{"compound": "Sr₂TaVO₆", "space_group": "C2/m", "method": "r2SCAN+U", "largest local moment [μ_B]": 1.48, "μ_0M_s [T]": 0.00, "energy change from FM to the most stable non-FM ordering [meV per magnetic atom]": -9}
{"compound": "Na₇Gd₃O₆(O₂)₂", "space_group": "P3̄m1", "method": "DFT (r2SCAN)", "largest local moment [μ_B]": 6.86, "μ_0M_s [T]": 0.00, "energy change from FM to the most stable non-FM ordering [meV per magnetic atom]": -4.7}
{"compound": "Ni(OH)₃", "space_group": "R3", "method": "r2SCAN+U+rVV10", "largest local moment [μ_B]": 1.60, "μ_0M_s [T]": 0.24, "energy change from FM to the most stable non-FM ordering [meV per magnetic atom]": 9}
{"compound": "FeRhIr", "space_group": "I4mm", "method": "DFT (r2SCAN)", "largest local moment [μ_B]": 3.08, "μ_0M_s [T]": 0.00, "magnitude of the spin polarisation P at the Fermi energy [%]": 0.0, "energy change from FM to the most stable non-FM ordering [meV per magnetic atom]": -126.3}
{"compound": "Cs₁₂Ag₆F₁₉", "space_group": "P1̄", "method": "DFT (r2SCAN)", "remark": "the magnetic order is undecided", "largest local moment [μ_B]": 0.16, "μ_0M_s [T]": 0.01, "magnitude of the spin polarisation P at the Fermi energy [%]": 95, "energy change from FM to the most stable non-FM ordering [meV per magnetic atom]": 0.0}
{"compound": "MnFe₃B", "space_group": "Pmmn", "method": "DFT (r2SCAN)", "largest local moment [μ_B]": 2.83, "μ_0M_s [T]": 2.23, "magnitude of the spin polarisation P at the Fermi energy [%]": 37, "energy change from FM to the most stable non-FM ordering [meV per magnetic atom]": 5}
{"compound": "FeV₂Se₄", "space_group": "C2/m", "method": "DFT (r2SCAN)", "largest local moment [μ_B]": 3.50, "μ_0M_s [T]": 0.00, "magnitude of the spin polarisation P at the Fermi energy [%]": 0.0}
{"compound": "Ba₂Sr₂Fe₄O₁₁", "space_group": "P4/mmm", "method": "DFT (r2SCAN)", "largest local moment [μ_B]": 3.53, "μ_0M_s [T]": 0.00, "magnitude of the spin polarisation P at the Fermi energy [%]": 0.0, "energy change from FM to the most stable non-FM ordering [meV per magnetic atom]": -76.3}
{"compound": "Fe2Ni2H", "space_group": "P4/mmm", "method": "DFT-PBE", "largest local moment [μ_B]": 2.85, "μ_0M_s [T]": 1.55, "magnitude of the spin polarisation P at the Fermi energy [%]": 52, "energy change from FM to the most stable non-FM ordering [meV per magnetic atom]": 52}
{"compound": "CsCoO₂", "space_group": "Fdd2", "method": "hybrid DFT (HSE06)", "largest local moment [μ_B]": 2.79, "μ_0M_s [T]": 0.00, "energy change from FM to the most stable non-FM ordering [meV per magnetic atom]": -276, "experiment": "CsCoO2 (Cmce): ordered moment = 2.628 μB (for Co, 300 K, neutron powder diffraction)"}
{"compound": "Cr₂TiO₅", "space_group": "C2/c", "method": "r2SCAN+U", "largest local moment [μ_B]": 2.36, "μ_0M_s [T]": 0.00, "energy change from FM to the most stable non-FM ordering [meV per magnetic atom]": -23}
{"compound": "cubic perovskite CsEuF₃", "method": "DFT (r2SCAN)", "remark": "the magnetic order is undecided", "largest local moment [μ_B]": 6.72, "μ_0M_s [T]": 0.75, "magnitude of the spin polarisation P at the Fermi energy [%]": 91, "energy change from FM to the most stable non-FM ordering [meV per magnetic atom]": 2}
{"compound": "GdW₃(CN)N₄", "space_group": "Cm", "method": "DFT (r2SCAN)", "largest local moment [μ_B]": 6.87, "μ_0M_s [T]": 0.60, "magnitude of the spin polarisation P at the Fermi energy [%]": 27, "energy change from FM to the most stable non-FM ordering [meV per magnetic atom]": 1}
{"compound": "CsCuCrF6", "space_group": "Imma", "method": "r2SCAN+U", "largest local moment [μ_B]": 2.39, "μ_0M_s [T]": 0.00, "energy change from FM to the most stable non-FM ordering [meV per magnetic atom]": -12}
{"compound": "MnI₂", "space_group": "Ibam", "method": "r2SCAN+rVV10", "largest local moment [μ_B]": 4.34, "μ_0M_s [T]": 0.00, "energy change from FM to the most stable non-FM ordering [meV per magnetic atom]": -121.3, "experiment": "MnI2 (trigonal, P-3m1): ordered moment = 4.6 μB (for Mn, 1.3 K)"}
{"compound": "WCl3", "space_group": "R-3c", "method": "r2SCAN+U+rVV10", "largest local moment [μ_B]": 1.86, "μ_0M_s [T]": 0.00, "energy change from FM to the most stable non-FM ordering [meV per magnetic atom]": -9}
{"compound": "Nd₅GeSb₃", "space_group": "P6₃/mcm", "method": "DFT (r2SCAN)", "remark": "4f moments left out", "largest local moment [μ_B]": 0.34, "μ_0M_s [T]": 0.09, "magnitude of the spin polarisation P at the Fermi energy [%]": 1, "energy change from FM to the most stable non-FM ordering [meV per magnetic atom]": 8}
{"compound": "Gd4BiO4Br", "space_group": "Pmmn", "method": "r2SCAN+rVV10", "largest local moment [μ_B]": 6.84, "μ_0M_s [T]": 0.00, "magnitude of the spin polarisation P at the Fermi energy [%]": 0.0, "energy change from FM to the most stable non-FM ordering [meV per magnetic atom]": -6}
{"compound": "CsReCl₄", "space_group": "C2/c", "method": "r2SCAN+rVV10", "largest local moment [μ_B]": 2.29, "μ_0M_s [T]": 0.00, "energy change from FM to the most stable non-FM ordering [meV per magnetic atom]": -111.6}
{"compound": "CuMnF₄", "space_group": "Pmc2₁", "method": "r2SCAN+rVV10", "largest local moment [μ_B]": 4.11, "μ_0M_s [T]": 0.00, "energy change from FM to the most stable non-FM ordering [meV per magnetic atom]": -25}
{"compound": "CoCl₂", "space_group": "Fm3̄m", "method": "r2SCAN+rVV10", "largest local moment [μ_B]": 2.62, "μ_0M_s [T]": 0.00, "energy change from FM to the most stable non-FM ordering [meV per magnetic atom]": -9, "experiment": "CoCl2 (rhombohedral, R-3m): ordered moment = 3.1 μB (for Co, neutron diffraction)"}
{"compound": "Na₂BaRuO₅", "space_group": "I4/mcm", "method": "DFT (r2SCAN)", "largest local moment [μ_B]": 0.71, "μ_0M_s [T]": 0.17, "magnitude of the spin polarisation P at the Fermi energy [%]": 100, "energy change from FM to the most stable non-FM ordering [meV per magnetic atom]": 4}
{"compound": "NaCoAlF₆", "space_group": "R3", "method": "r2SCAN+U", "largest local moment [μ_B]": 2.66, "μ_0M_s [T]": 0.00, "energy change from FM to the most stable non-FM ordering [meV per magnetic atom]": -1}
{"compound": "BeMnF₄", "space_group": "I4₁/a", "method": "DFT (r2SCAN)", "largest local moment [μ_B]": 4.34, "μ_0M_s [T]": 0.00, "energy change from FM to the most stable non-FM ordering [meV per magnetic atom]": -1}
{"compound": "Na₂LiNi₃O₈", "space_group": "Pm", "method": "r2SCAN+U", "remark": "the magnetic order is undecided", "largest local moment [μ_B]": 0.40, "μ_0M_s [T]": 0.08, "energy change from FM to the most stable non-FM ordering [meV per magnetic atom]": 0.0}
{"compound": "Fe5SnS8", "space_group": "R-3m", "method": "DFT (r2SCAN)", "largest local moment [μ_B]": 3.36, "μ_0M_s [T]": 0.11, "magnitude of the spin polarisation P at the Fermi energy [%]": 25, "energy change from FM to the most stable non-FM ordering [meV per magnetic atom]": -317}
{"compound": "KFePdF₆", "space_group": "Pmna", "method": "r2SCANh", "largest local moment [μ_B]": 4.04, "μ_0M_s [T]": 0.00, "energy change from FM to the most stable non-FM ordering [meV per magnetic atom]": -130}
{"compound": "Fe₂B₃O₇(OH)", "space_group": "Fmm2", "method": "r2SCAN+U", "largest local moment [μ_B]": 3.96, "μ_0M_s [T]": 0.00, "energy change from FM to the most stable non-FM ordering [meV per magnetic atom]": -41.9}
{"compound": "RbCrCl₃", "space_group": "Pm3̄m", "method": "r2SCAN+rVV10", "largest local moment [μ_B]": 3.52, "μ_0M_s [T]": 0.39, "magnitude of the spin polarisation P at the Fermi energy [%]": 100, "energy change from FM to the most stable non-FM ordering [meV per magnetic atom]": 59.2}
{"compound": "Cs3NiO2(O2)2", "space_group": "P1", "method": "r2SCAN+U", "remark": "the magnetic order is undecided", "largest local moment [μ_B]": 0.79, "μ_0M_s [T]": 0.00, "energy change from FM to the most stable non-FM ordering [meV per magnetic atom]": 0.0}
{"compound": "CoTe", "space_group": "P6₃/mmc", "method": "DFT (r2SCAN)", "largest local moment [μ_B]": 1.53, "μ_0M_s [T]": 0.00, "magnitude of the spin polarisation P at the Fermi energy [%]": 0.0, "energy change from FM to the most stable non-FM ordering [meV per magnetic atom]": -10}
{"compound": "NaCaTiF6", "space_group": "P-31c", "method": "DFT (r2SCAN)", "remark": "the magnetic order is undecided", "largest local moment [μ_B]": 0.71, "μ_0M_s [T]": 0.09, "energy change from FM to the most stable non-FM ordering [meV per magnetic atom]": 0.0}